Computed values

With PET-MAD-S 1.6+D3(BJ) (machine-learned potential), we obtain for nevskite (bismuth monoselenide) in P-3m1, trigonal (under biaxial strain of +0.8% in the (0001) plane) a V/N of 30 Å3/atom. In the lab, unstrained BiSe (Fm-3m) shows a volume of 26.87 Å³/atom (diffraction).

With PET-OMAD-S (machine-learned potential), we obtain for wurtzite aluminum monophosphide in P63mc, hexagonal (uniaxial [1-100] strain of +2%) a V/N of 21 Å3/atom.